Simulation summary

## indium oxide fluoride (R$\bar{3}$m)
LDA results
remark: doubtful
reciprocal of the direction-averaged inverse hole effective mass: 3.316 m_e

## half-Heusler titanium cobalt antimonide
PBEsol results
calculated energy band gap: 1.09 eV

## MgZnO$_2$ (P$\bar{6}$m2)
PBEsol results
calculated E$_g$ (direct): 1.917 eV
lab value: MgZnO2 (alloy, P63mc): band gap 4.5 eV (film)

## HfMoN2 (P-6m2)
PBEsol results
bulk resistivity × MFP, directional mean: 31.75 10⁻¹⁶ Ω m²
ρλ perpendicular to the c-axis: 23.67 10⁻¹⁶ Ω m²
ρλ along the c-axis: 100.0 10⁻¹⁶ Ω m²
ν$_{VRH}$: 0.240
v$_L$ (polycrystal): 6.977 km/s
polycrystalline shear wave velocity: 4.080 km/s

## ZnCdSeTe (Pmm2)
PBEsol results
calculated density: 5.697 g cm⁻³
⟨d$_{NN}$⟩: 2.564 angstrom
cell parameter a: 4.258 angstrom
b-axis length: 4.310 angstrom
length of lattice vector c: 6.104 angstrom
⟨d$_{NN}$⟩ (Zn site, 4-fold coordination): 2.556 angstrom

## SnSi5 (I-4m2), +3% biaxial strain in the (001) plane
B3LYP results
calculated E$_g$ (direct): 1.305 eV

## TaAlRu$_2$ (P4/mmm)
PBEsol results
near-Fermi-level density of states (DOS, window half-width ≈ 0.2 eV): 0.227 states/eV per atom
average Fermi velocity: 4.830 10⁵ m/s
polycrystalline shear modulus in the Voigt-Reuss-Hill approximation: 129.2 GPa
modulus of elasticity (Hill average): 330.2 GPa
c$_{11}$: 425.4 GPa
c$_{12}$: 160.3 GPa

## rhombohedral aluminium carbide, at 10 GPa
PBEsol results
c$_{13}$: 76.79 GPa
c$_{33}$: 436.7 GPa
c$_{44}$: 109.9 GPa
ν$_{VRH}$: 0.248
v$_L$ (polycrystal): 10.82 km/s
polycrystalline shear wave velocity: 6.260 km/s

## AgInSn (R3m)
r2SCAN+SOC results
remark: doubtful: it includes the strain energy of another functional's geometry
heat of formation: 0.13 eV per atom

## KS$_3$Br (R3m)
r2SCAN results
calculated density: 2.202 g cm⁻³
⟨d$_{NN}$⟩: 2.504 angstrom
cell parameter a: 7.531 angstrom
length of lattice vector c: 9.912 angstrom
mean radius of the first coordination shell around the sulfur site: 2.096 angstrom

## gallium(III) nitride, -1% uniaxial strain parallel to [0001]
HSE06@PBE results
calculated E$_g$ (direct): 3.253 eV
lab value: unstrained GaN (2H, P63mc): band gap 3.4 eV

## Ag2CuAl (P3m1)
PBEsol results
c$_{13}$: 85.88 GPa
c$_{33}$: 209.3 GPa
c$_{44}$: 37.67 GPa
ħω_p (directional average): 7.157 eV
bare in-plane plasma frequency ω$_p$,ab: 7.252 eV
Drude ħω_p (c-axis component): 6.964 eV

## rock-salt tin(II) selenide
LDA results
calculated energy band gap: 0.00 eV
lab value: SnSe (Pnma): band gap 0.9 eV (indirect)

## molybdenum, at 5 GPa
PBEsol results
cell parameter a: 3.109 angstrom
calculated density: 10.60 g cm⁻³
⟨d$_{NN}$⟩: 2.693 angstrom
shortest Mo–X distance (X in the first shell): 2.693 angstrom
maximum distance from Mo to its first-shell neighbors: 2.693 angstrom
dilatation ΔV/V: -1.692 %
lab value: Mo (bcc, Im-3m) at ambient pressure: a = 3.147 Å (298 K); Mo (cubic, Im-3m) at ambient pressure: density 10.2 g/cm³

## GaBPSb (P3m1), +4.5% biaxial strain in the (0001) plane, other dimensions held
LDA results
calculated energy band gap: 0.30 eV

## zinc-blende GaAs (F-43m), -1.2% uniaxial strain along [110]
PBEsol results
calculated density: 5.248 g cm⁻³
⟨d$_{NN}$⟩: 2.455 angstrom
shortest As–X distance (X in the first shell): 2.455 angstrom
maximum distance from As to its first-shell neighbors: 2.463 angstrom
strain averaged over the two transverse directions: 0.289 %
lab value: unstrained GaAs (F-43m): density 5.32 g/cm³ (semi-insulating)

## TaVN (P3m1)
LDA results
heat of formation: -1.11 eV per atom

## cubic cadmium(II) selenide (F$\bar{4}$3m)
WC results
calculated energy band gap: 0.43 eV
lab value: band gap 1.7 eV (sphalerite, 300 K, direct)

## Zr$_2$TaWN$_2$ (P4mm)
PET-OMat-S (machine-learned potential) results
heat of formation: -0.49 eV per atom

## RhCuAl$_2$ (Fm$\bar{3}$m)
PBEsol results
heat of formation: -0.63 eV per atom

## copper, under biaxial strain of -2.4% in the (001) plane
GFN1-xTB (tight binding) results
energy difference ΔE with respect to the unstrained lattice: 3.739 meV per atom
average in-plane stress (σ$_{xx}$ + σ$_{yy}$)/2 (tensile > 0): -1.911 GPa

## L12 ZrIr3 (Pm-3m)
PET-OMat-S (machine-learned potential) results
v$_L$ (polycrystal): 5.145 km/s
polycrystalline shear wave velocity: 2.959 km/s
Debye temperature from elastic wave velocities: 390.5 K

## TiW$_7$ (Im$\bar{3}$m)
r2SCAN results
ρ(300 K): 5.6 uOhm cm

## HfNbC$_2$ (P4/mmm)
PET-OMAD-S (machine-learned potential) results
atomic volume: 11.6 Å^3/atom

## disilicon dinitride oxide (Cmc2$_1$), at 8 GPa
PET-OMAD-S (machine-learned potential) results
polycrystalline shear modulus in the Voigt-Reuss-Hill approximation: 90.86 GPa
modulus of elasticity (Hill average): 198.7 GPa
ν$_{VRH}$: 0.093
v$_L$ (polycrystal): 8.213 km/s
polycrystalline shear wave velocity: 5.500 km/s
Debye temperature from elastic wave velocities: 802.5 K
lab value: Si2N2O (Cmc21) at ambient pressure: shear modulus 90.6 GPa (polycrystal, 100% dense, ultrasonic pulse-echo overlap and resonance), Young's modulus 222 GPa (ceramic, hot pressed with 5 wt% MgO, 99% dense), Poisson's ratio 0.2 (polycrystal, 100% dense, ultrasonic pulse-echo overlap and resonance)

## YSc$_2$InN$_4$ (Cmmm)
PBEsol results
remark: without LO-TO splitting
top zone-centre optical mode: 621 cm-1

## CaZn$_2$N$_2$ (P$\bar{3}$m1)
PBE results
reciprocal of the direction-averaged inverse hole effective mass: 0.242 m_e

## PbF2 (Fm-3m), at 20 GPa
PBEsol results
remark: without LO-TO splitting
top zone-centre optical mode: 332 cm-1
lab value: PbF2 (Fm-3m) at ambient pressure: highest zone-centre phonon 257 cm⁻¹ (300 K, Raman scattering)

## ZrNb$_2$CN$_2$ (I4/mmm)
WC results
near-Fermi-level density of states (DOS, window half-width ≈ 0.2 eV): 0.392 states/eV per atom

## CuRu$_3$Al$_2$ (P$\bar{3}$m1), keeping the NbRu$_3$Al$_2$ lattice
r2SCAN results
ρλ along the c-axis: 10.17 10⁻¹⁶ Ω m²

## indium(II) telluride (Fm$\bar{3}$m)
PBEsol results
near-Fermi-level density of states (DOS, window half-width ≈ 0.2 eV): 0.469 states/eV per atom
average Fermi velocity: 9.923 10⁵ m/s

## hcp elemental silver, hexagonal close-packed starting structure
optB86b-vdW results
near-Fermi-level density of states (DOS, window half-width ≈ 0.2 eV): 0.288 states/eV per atom